DFT results

compound; symmetry; system; theory; calculated band gap [eV]; observed
monoclinic Mg₂Si₂PSbAs₂; C2, No. 5; -; HSE; 1.6; -
ZnSnF6; R-3; -; DD-RSH-CAM; 10.8; -
orthorhombic InB₃PSb₃; Pmm2, No. 25; -; WC; 0.0; -
trigonal MgCd₄Hg₃S₈; P3m1, No. 156; -; r2SCAN+D3(BJ); 0.8; -
HfO2; P42/nmc; +1.8% shear strain between [001] and [110]; M06-2X; 9.3; unstrained HfO2 (phase not stated): band gap = 5.8 eV (approximate)
cubic MnGa₄; Im3̄m, No. 229; at 2 GPa; HSE; 0.0; MnGa4 (Im-3m) at ambient pressure: band gap = 0 eV (a metal, no gap)
orthorhombic LaMg; Cmcm, No. 63; on the lattice of LaIn; GGA-PBEsol; 0.0; unstrained LaMg (Pm-3m): band gap = 0 eV (a metal, no gap)
tetragonal Ca₂SeF₂; I4/mmm, No. 139; -; HSE; 3.7; -
monoclinic In₃Se₂S₂; C2/m, No. 12; -; HSE; 0.0; -
monoclinic ordered Lu₂Se₂.₅S₀.₅; Pm, No. 6; -; HSE; 2.4; -
monoclinic PbCdSn₂Se₄; C2/m, No. 12; -1.5% biaxial strain in the (010) plane; AM05; 0.3; -
chalcopyrite ZnSnN₂; -; -; GW (G₀W₀@r2SCAN); 0.9; -
monoclinic InAl₃Ga₃P₄Sb₃; Cm, No. 8; +3% biaxial strain in the (001) plane; DSH; 1.0; -
monoclinic KNaTl₂Cl₄; P2/m, No. 10; -; HSE; 4.1; -
rhombohedral BaTiF₆; R3̄m, No. 166; +2.4% uniaxial strain along [11-20], other dimensions held; B3PW91; 6.9; -
ScY2AlO6; C2/m; on the lattice of ScIn2AlO6; HSE12s; 6.2; -
rhombohedral Sr₂LaTaO₆; R3̄, No. 148; -; LMBJ; 5.3; -
rhombohedral Cu₃TaS₃Te; R3m, No. 160; -; N12-SX; 2.5; -
triclinic Li₂MgPbSe₃S; P1, No. 1; -; GGA-PBEsol; 1.0; -
rhombohedral ordered Mg₀.₄Cd₀.₆Se; R3̄m, No. 166; on the lattice of Mg2Cd3S5; r²SCAN; 0.9; -
HfTaWMo; Pmmm; -; vdW-DF2; 0.0; -
chalcopyrite-type CuPN₂; -; +1.5% uniaxial strain along [110]; GLLB-SC; 3.8; -
orthorhombic Rb₄AuBr₃; Cmmm, No. 65; -; WC; 3.4; -
tetragonal Ba₄PBiO; I4mm, No. 107; -; r²SCAN; 0.9; -